DFT results

r2SCAN predicts that ZrRuSi (zirconium ruthenium silicide) (P-62m, hexagonal) has a lattice constant a of 6.680 Å, a lattice constant c of 3.697 Å, a density of 7.683 g/cm³, a mean distance to the nearest neighbour of 2.579 Å, a shortest distance from Zr to its first shell of neighbours of 2.732 Å and a longest distance from Zr to its first shell of neighbours of 3.039 Å. In experiments on ZrRuSi (P-62m), a = 6.684, c = 3.672 Å (diffraction).
PBEsol gives ordered AlP₀.₅As₀.₅ (Cm, monoclinic) (uniaxial [100] strain of -0.5%) a lattice constant a of 13.00 Å, a lattice constant b of 3.945 Å, a lattice constant c of 6.831 Å, a density of 3.078 g/cm³, a mean distance to the nearest neighbour of 2.388 Å and a shortest distance from Al to its first shell of neighbours of 2.367 Å.
r2SCAN gives Ge7SeTe6 (R3) (-2.4% biaxial strain in the (0001) plane) a lattice constant a of 10.71 Å, a lattice constant c of 11.47 Å, a density of 5.919 g/cm³, a mean distance to the nearest neighbour of 2.710 Å, a shortest distance from Se to its first shell of neighbours of 2.588 Å and a longest distance from Se to its first shell of neighbours of 2.588 Å.
PBEsol predicts that AuPd4In3 (P-6m2) (at 5 GPa) has a lattice constant a of 2.928 Å, a lattice constant c of 18.66 Å, a density of 11.59 g/cm³, a mean distance to the nearest neighbour of 2.754 Å and a mean distance from the Pd site to its 3 nearest neighbours of 2.725 Å.
PBE+D3(BJ) predicts that HfTe2 (P-3m1) (-1.5% uniaxial strain along [1-100]) has a lattice constant a of 3.843 Å, a lattice constant c of 6.570 Å, a density of 8.494 g/cm³, a mean distance to the nearest neighbour of 2.859 Å, a shortest distance from Hf to its first shell of neighbours of 2.859 Å and a longest distance from Hf to its first shell of neighbours of 2.869 Å. In the lab, unstrained HfTe2 (CdI2 type, P-3m1) shows a = 3.951, c = 6.659 Å.
PBE+U gives Ba₂SrV₆O₁₅ (barium strontium vanadium oxide) (C2, monoclinic) a lattice constant a of 17.05 Å, a lattice constant b of 4.013 Å, a lattice constant c of 9.107 Å and a β of the conventional cell of 104.1 °.
PBE gives CaSrTi₂O₆ (calcium strontium titanium oxide) (Pmm2, orthorhombic) (uniaxial [100] strain of +0.75%) a lattice constant a of 3.911 Å, a lattice constant b of 7.755 Å, a lattice constant c of 4.047 Å, a density of 4.321 g/cm³, a mean distance to the nearest neighbour of 2.019 Å and a shortest distance from Ca to its first shell of neighbours of 2.436 Å.
PBE gives rutile HfO₂ (at 3 GPa) a lattice constant a of 4.833 Å, a lattice constant c of 3.215 Å, a density of 9.309 g/cm³, a mean distance to the nearest neighbour of 2.085 Å, a shortest distance from O to its first shell of neighbours of 2.085 Å and a longest distance from O to its first shell of neighbours of 2.088 Å. Measurements on HfO2 (phase not stated) at ambient pressure find a density of 10 g/cm³.
PBE predicts that a 2D form of WMoS₂Se₂ has a lattice constant a of 3.255 Å, a lattice constant b of 11.26 Å, a mean distance to the nearest neighbour of 2.454 Å and a height between the outermost atoms of 3.455 Å.
PBE+D3(BJ) gives Janus SnSSe (P3m1, trigonal) a lattice constant a of 3.753 Å, a lattice constant c of 5.908 Å, a density of 5.293 g/cm³ and a mean distance to the nearest neighbour of 2.643 Å.
PBE+U gives PrMn4Fe3O12 (Im-3) a lattice constant a of 7.534 Å.
PBE gives a 2D form of Mo₂ReS₃Se₃ a lattice constant a of 3.243 Å, a lattice constant b of 17.08 Å, a mean distance to the nearest neighbour of 2.440 Å, a height between the outermost atoms of 3.404 Å, a shortest distance from Re to its first shell of neighbours of 2.405 Å and a longest distance from Re to its first shell of neighbours of 2.542 Å.